| Formula | Space group | System | lab value | Method | Remark | Result |
|---|---|---|---|---|---|---|
| MgZr2Mo | P4/mmm | +1.5% uniaxial strain parallel to [001] | - | r²SCAN+rVV10 | - | calculated band gap 0.00 eV |
| WAlO4 | Cmmm | +0.75% equibiaxial strain in (001) | unstrained WAlO4 (C2/m): volume = 9.78 Å³/atom (diffraction) | MACE-MPA-0 (machine-learned potential) | doubtful: it relaxed to a cell whose proportions differ from the given one's by over 8% | volume 10.7 Å³ per atom |
| ordered Cd0.75Hg0.25Se | R3m | - | - | LDA | - | bulk modulus 65 GPa |
| TaSn2S2Se4 | C2/m | - | - | HSE | doubtful: it includes the strain energy of another functional's geometry | formation energy -0.53 eV per atom |
| C11H7N | P21 | - | - | rVV10 | - | electron effective mass 2.94 electron masses |
| Ca2CrO4 | I4/mmm | - | - | SevenNet-l3i5 (machine-learned potential) | - | volume 12.2 Å³ per atom |
| AsS | C2/c | - | volume = 25.21 Å³/atom (diffraction) | LDA | - | volume 22.4 Å³ per atom |
| MgZnSiAl2 | I4mm | +3% uniaxial strain parallel to [110] | - | TASK | - | density of states within about 0.2 eV of the Fermi level 0.266 states/eV per atom |
| HfWAg | P4/nmm | - | - | HSE | - | density of states within about 0.2 eV of the Fermi level 0.349 states/eV per atom |
| NpGa3 | P4/mmm | uniaxially strained by +2.25% along [110], zero transverse strain | unstrained NpGa3 (Pm-3m): ordered moment = 1.5 μB (for Np, Mössbauer spectroscopy) | HSEsol | not the ground state | density of states within about 0.4 eV of the Fermi level 0.349 states/eV per atom; largest spin moment on one atom 3.524 μB |
| rhombohedral AgSbTe2 | - | - | - | GGA-PBEsol | - | density of states within about 0.2 eV of the Fermi level 0.272 states/eV per atom; mean Fermi velocity 7.155 10⁵ m/s; shear modulus (Hill average) 21.39 GPa; Young's modulus (Hill average) 57.50 GPa; energy relative to the Cmmm structure -80.07 meV/atom; Poisson's ratio (Hill average) 0.344 |
| Cs2TaCl6 | P-3m1 | - | - | GGA-PBEsol | - | density of states within about 0.2 eV of the Fermi level 1.100 states/eV per atom |
| UO3 | P6/mmm | - | - | SCAN+rVV10 | - | hole mass (harmonic mean over directions) 0.778 m_e |
| HfZr5C3N3 | Cm | - | - | LDA | doubtful: it includes the strain energy of another functional's geometry | formation energy -1.57 eV per atom |
| CF4 | C2/c | - | volume = 13.28 Å³/atom (diffraction) | vdW-DF2 | - | volume 12.4 Å³ per atom |
| Nb4P5 | I4/m | - | - | LDA | - | density of states within about 0.2 eV of the Fermi level 0.573 states/eV per atom |
| MoPt5 | P4/mmm | at the lattice parameters of CrPt5 | - | r²SCAN | - | density of states within about 0.2 eV of the Fermi level 1.184 states/eV per atom |
| Na2LaYS4 | P2/m | - | - | LDA | doubtful: it includes the strain energy of another functional's geometry | formation energy -1.95 eV per atom |
| MnBSn | P21/m | - | - | GGA-PBEsol | - | volume 12.7 Å³ per atom |
| PdSe | P63/mmc | - | - | LDA (VWN) | doubtful: it includes the strain energy of another functional's geometry | energy relative to the R-3m structure -55.04 meV/atom |
| PbMn2Cl6 | P-31m | - | - | LDA | - | electron effective mass 1.18 electron masses |
| Pb3Be3S2Se4 | Cm | -0.75% uniaxial strain parallel to [010] | - | GGA-PBEsol | - | median energy of the optical transitions 4.098 eV; energy relative to the unstrained cell 0.285 meV/atom; uniaxial stress, positive in tension -0.479 GPa |
| BaSr3O4 | Pm-3m | - | - | GGA-PBEsol | - | volume 17.9 Å³ per atom |
| Pt3Ni | P4/mmm | -0.8% uniaxial strain parallel to [001] | - | EAM (force field) | - | energy relative to the unstrained cell 0.269 meV/atom; uniaxial stress, positive in tension -0.779 GPa |